crystal	symmetry	observed	functional	result
ordered Sc$_{0.5}$Al$_{0.5}$N	Pna2$_{1}$	-	GGA-PBEsol	formation energy per atom -1.62 eV/atom
vacancy-ordered double perovskite I$_{6}$PdRb$_{2}$	-	volume 38.87 Å³/atom (diffraction)	PET-OMat-S (machine-learned potential)	cell volume per atom 41.7 Å³ per atom